Calculated properties

Formula & Symmetry & measured & Functional & Result \\
\hline
InNb2S4 & Imm2 & - & DFT-r2SCAN & free-carrier plasma energy without interband screening 2.26 eV; minimum unscreened plasma energy over polarizations 0.31 eV; first (lowest) plasmon energy 8.64 eV; solar absorptivity of the opaque material 67 %; light transmittance τv of a 10 nm layer 44 %; spectral width of the hyperbolic regime 0.26 eV \\
Y6AsTe5 & C2/m & - & r²SCAN+rVV10 & free-carrier plasma energy without interband screening 2.95 eV; minimum unscreened plasma energy over polarizations 2.58 eV; first (lowest) plasmon energy 16.07 eV; −Re(ε)/Im(ε) at a wavelength of 633 nm 0.01; solar absorptivity of the opaque material 54 %; light transmittance τv of a 10 nm layer 71 % \\
D022 VPd3 & - & - & DFT-r2SCAN & free-carrier plasma energy without interband screening 4.31 eV; minimum unscreened plasma energy over polarizations 3.14 eV; first (lowest) plasmon energy 9.12 eV; −Re(ε)/Im(ε) at a wavelength of 633 nm 0.19; solar absorptivity of the opaque material 33 %; light transmittance τv of a 10 nm layer 16 % \\
Y2Cu2Sn intermetallic & Cmmm & - & DFT-r2SCAN & free-carrier plasma energy without interband screening 4.23 eV; minimum unscreened plasma energy over polarizations 3.18 eV; first (lowest) plasmon energy 13.70 eV; −Re(ε)/Im(ε) at a wavelength of 633 nm 0.11; solar absorptivity of the opaque material 42 %; light transmittance τv of a 10 nm layer 35 % \\
BaCd2Ge2 (barium cadmium germanide) & I4/mmm & - & DFT-r2SCAN & free-carrier plasma energy without interband screening 3.22 eV; minimum unscreened plasma energy over polarizations 2.83 eV; first (lowest) plasmon energy 11.16 eV; solar absorptivity of the opaque material 48 %; light transmittance τv of a 10 nm layer 24 %; spectral width of the hyperbolic regime 0.00 eV \\
SrAu2Ga intermetallic & Pnma & - & DFT-r2SCAN & free-carrier plasma energy without interband screening 3.14 eV; minimum unscreened plasma energy over polarizations 2.07 eV; first (lowest) plasmon energy 11.04 eV; −Re(ε)/Im(ε) at a wavelength of 633 nm 0.25; solar absorptivity of the opaque material 39 %; light transmittance τv of a 10 nm layer 28 % \\
Sr4SnBi intermetallic & P4/mmm & - & DFT-r2SCAN & free-carrier plasma energy without interband screening 2.27 eV; first (lowest) plasmon energy 0.75 eV; optical transparency window width ΔE above the plasmon 0.55 eV; solar absorptivity of the opaque material 69 %; light transmittance τv of a 10 nm layer 47 %; spectral width of the hyperbolic regime 0.00 eV \\
La2Rh4InGe3 (lanthanum rhodium indium germanide) & P-4m2 & - & DFT-r2SCAN & free-carrier plasma energy without interband screening 3.84 eV; minimum unscreened plasma energy over polarizations 2.70 eV; first (lowest) plasmon energy 13.55 eV; solar absorptivity of the opaque material 43 %; light transmittance τv of a 10 nm layer 30 %; spectral width of the hyperbolic regime 0.00 eV \\
Y2Pt8As (yttrium platinum arsenide) & Amm2 & - & DFT-r2SCAN & free-carrier plasma energy without interband screening 3.45 eV; minimum unscreened plasma energy over polarizations 2.86 eV; −Re(ε)/Im(ε) at a wavelength of 633 nm 0.27; solar absorptivity of the opaque material 37 %; light transmittance τv of a 10 nm layer 22 %; spectral width of the hyperbolic regime 0.00 eV \\
Ba2Ga5Ge3 & P-4m2 & - & DFT-r2SCAN & free-carrier plasma energy without interband screening 4.79 eV; minimum unscreened plasma energy over polarizations 1.06 eV; first (lowest) plasmon energy 12.31 eV; solar absorptivity of the opaque material 37 %; light transmittance τv of a 10 nm layer 16 %; spectral width of the hyperbolic regime 0.02 eV \\
Cu3Au3Zn intermetallic & P63/m & - & DFT-r2SCAN & free-carrier plasma energy without interband screening 7.20 eV; minimum unscreened plasma energy over polarizations 6.65 eV; −Re(ε)/Im(ε) at a wavelength of 633 nm 1.6; solar absorptivity of the opaque material 21 %; light transmittance τv of a 10 nm layer 35 %; spectral width of the hyperbolic regime 0.00 eV \\
2H-NbSe2 & - & plasma energy = 2.71 eV (in the basal plane, from the integrated optical conductivity, on a single crystal) & r²SCAN+rVV10 & free-carrier plasma energy without interband screening 1.52 eV; minimum unscreened plasma energy over polarizations 1.32 eV; first (lowest) plasmon energy 20.60 eV; solar absorptivity of the opaque material 66 %; light transmittance τv of a 10 nm layer 48 %; spectral width of the hyperbolic regime 0.00 eV \\
Na5Mg2Tl4 intermetallic & P2/m & - & DFT-r2SCAN & free-carrier plasma energy without interband screening 4.62 eV; minimum unscreened plasma energy over polarizations 3.00 eV; first (lowest) plasmon energy 9.23 eV; −Re(ε)/Im(ε) at a wavelength of 633 nm 0.98; solar absorptivity of the opaque material 27 %; light transmittance τv of a 10 nm layer 39 % \\
Mn2NiAl & F-43m & - & DFT-r2SCAN & free-carrier plasma energy without interband screening 3.89 eV; first (lowest) plasmon energy 16.00 eV; solar absorptivity of the opaque material 49 %; light transmittance τv of a 10 nm layer 29 %; mean interband ε″ (800–2500 nm) 25 \\
Sr3Zn11 & Immm & - & DFT-r2SCAN & free-carrier plasma energy without interband screening 4.15 eV; minimum unscreened plasma energy over polarizations 3.75 eV; first (lowest) plasmon energy 11.08 eV; −Re(ε)/Im(ε) at a wavelength of 633 nm 0.69; solar absorptivity of the opaque material 29 %; light transmittance τv of a 10 nm layer 23 % \\
La4NiBi2 intermetallic & I4/mmm & - & r²SCAN+rVV10 & free-carrier plasma energy without interband screening 2.20 eV; minimum unscreened plasma energy over polarizations 2.01 eV; first (lowest) plasmon energy 10.87 eV; solar absorptivity of the opaque material 55 %; light transmittance τv of a 10 nm layer 31 %; spectral width of the hyperbolic regime 0.00 eV \\